Simulation summary

[DFT-LDA] NiFe (space group Pm-3m) (remark: doubtful: it includes the strain energy of another functional's geometry): energy relative to the P4/mmm structure = 181.7 meV/atom
[PBE+D3(BJ)] Ga4Te2SeS (space group P3m1, #156), -0.8% [11-20] uniaxial strain: energy relative to the unstrained cell = 0.438 meV/atom, uniaxial stress, positive in tension = -0.599 GPa
[PET-OMat-S (machine-learned potential)] monoclinic HfO2, (001) biaxial strain, ε = -1%: energy relative to the unstrained cell = 2.890 meV/atom, mean in-plane stress, positive in tension = -4.067 GPa
[revTPSS] PdCoFe2 (space group P4/mmm, #123): net moment = 1.98 μB per atom
[SevenNet-l3i5 (machine-learned potential)] WSeTe, two-dimensional (2D) nanosheet, under an in-plane biaxial strain of +2.4% (remark: without LO-TO splitting): top optical phonon = 262 cm⁻¹
[PET-OMAD-S (machine-learned potential)] Hg3Pd7Ba2O14 (space group C2/m, #12), +1.2% [001] uniaxial strain: volume = 13.8 Å³ per atom [expt.: unstrained Hg3Pd7Ba2O14 (C2/m): volume 13.79 Å³/atom (diffraction)]
[DFT-LDA] Sc2YN3 (space group P-3m1, #164), (10-10) biaxial strain, ε = -1%: density of states within about 0.2 eV of the Fermi level = 0.033 states/eV per atom
[DFT (PBE)] AlGaNSb (space group R3m, #160) (remark: without LO-TO splitting): top optical phonon = 594 cm⁻¹